DFT-r2SCAN gives tetragonal BiYO2Te [I4mm] a hole mass (harmonic mean over directions) of 0.420 m_e.

LAK predicts that an ultrathin sheet of GeSb2Se2Te2 (+1.5% uniaxial strain along a shortest lattice vector) (remark: doubtful) has an electron affinity of 4.97 eV.

DFT-r2SCAN predicts that cubic K2SnWO6 [Fm-3m] (remark: doubtful) has a hole mass (harmonic mean over directions) of 1.424 m_e.

AM05 predicts that beta-nickel monoaluminide has a volume of 11.7 Å³/atom. As measured, NiAl (Pm-3m) has a volume of 11.96 Å³/atom (diffraction).

MACE-MPA-0 (machine-learned potential) predicts that rhombohedral In2Al2O3S3 [R3] (remark: without LO-TO splitting) has a highest zone-center phonon frequency of 519 cm-1.

DFT-PBE predicts that tetragonal CaCu2O2 [I4_1/amd] has a lattice constant a of 5.351 Å, a lattice constant c of 9.530 Å, a density of 4.848 g/cm³, a mean distance to the nearest neighbour of 1.945 Å, a shortest distance from Cu to its first shell of neighbours of 1.862 Å and a longest distance from Cu to its first shell of neighbours of 1.862 Å.

optB88-vdW gives KBSe2 [Cm] (at 5 GPa) a density of states within about 0.2 eV of the Fermi level of 0.357 states/eV per atom and a mean Fermi velocity of 3.729 10⁵ m/s.

HSE06@PBE predicts that monoclinic Cd6S3Se2Te [Cm] (+0.5% uniaxial strain along [100]) has a calculated band gap of 1.20 eV.

PET-MAD-S 1.6 (machine-learned potential) predicts that hexagonal Mg2LaTe3F [P-6m2] (+2.4% biaxial strain in the (0001) plane) has an energy relative to the unstrained cell of 12.07 meV/atom and a mean in-plane stress, positive in tension of 3.029 GPa.

MACE-MPA-0 (machine-learned potential) gives PtFe5 [Cmmm] a formation energy of -0.05 eV/atom.

MS2 predicts that BaFe2PSb [I4mm] (remark: doubtful: it includes the strain energy of another functional's geometry) has a formation energy of -0.38 eV/atom.

PET-OMat-S (machine-learned potential) gives orthorhombic Mn3CoNi8 [Pmmm] a lowest optical phonon at the zone centre (negative if imaginary) of 113.2 cm⁻¹.

DFT-r2SCAN gives tetragonal bismuth dioxide [P4_2/mnm] (started as rutile) a density of states within about 0.4 eV of the Fermi level of 0.345 states/eV per atom and an energy relative to the fluorite structure of -88.67 meV/atom.

DFT-r2SCAN gives tetragonal InAlNSb [P-4m2] (remark: doubtful) a formation energy of -0.10 eV/atom.

DFT-r2SCAN gives tetragonal LaYPt4Si4 [P4mm] a density of states at the Fermi level of 0.468 states/eV per atom.

DFT-HSE06 predicts that hexagonal magnesium sulfide [P6_3mc] has a calculated band gap of 4.57 eV.

DFT-PBE predicts that RbKHgO2 [I4mm] has a calculated band gap of 2.04 eV.

rev-vdW-DF2 predicts that monoclinic ordered W0.5Mo0.5S1.75Se0.25 [Cm] (+2.4% biaxial strain in the (100) plane) has a calculated band gap of 0.64 eV.

rev-vdW-DF2 predicts that hexagonal ordered W0.25Mo0.75Se2 [P-6m2] has a volume of 20.9 Å³/atom.

PBE+D3(BJ) predicts that hexagonal WVS4 [P-6m2] (-1% biaxial strain in the (0001) plane) has a lattice constant a of 3.115 Å, a lattice constant c of 11.88 Å, a density of 6.037 g/cm³, a mean distance to the nearest neighbour of 2.366 Å, a shortest distance from V to its first shell of neighbours of 2.334 Å and a longest distance from V to its first shell of neighbours of 2.334 Å.

DFT-PBE predicts that hexagonal Mn3Ge [P6_3/mmc] has a density of 8.186 g/cm³, a mean distance to the nearest neighbour of 2.515 Å, a lattice constant a of 5.163 Å, a lattice constant c of 4.174 Å and a mean distance from the Ge site to its 12 nearest neighbours of 2.588 Å. Experimentally, it has a = 5.36, c = 4.32 Å (hexagonal DO19).

rev-vdW-DF2 gives 2H-niobium disulfide (at 2 GPa) a density of states within about 0.2 eV of the Fermi level of 0.880 states/eV per atom.

DFT-r2SCAN gives tetragonal LiY2Si2 [P4/mbm] a density of 3.714 g/cm³, a mean distance to the nearest neighbour of 2.703 Å, a lattice constant a of 7.152 Å, a lattice constant c of 4.212 Å and a mean distance from the Y site to its 13 nearest neighbours of 3.269 Å. As measured, it has a = 7.105, c = 4.144 Å (X-ray diffraction).

PET-MAD-S 1.6 (machine-learned potential) predicts that GaInAsSb [P3m1] has a shear modulus (Hill average) of 28.44 GPa, a Young's modulus (Hill average) of 72.17 GPa, an elastic constant C11 of 93.03 GPa, an elastic constant C12 of 36.77 GPa, an elastic constant C13 of 24.14 GPa and an elastic constant C33 of 112.7 GPa.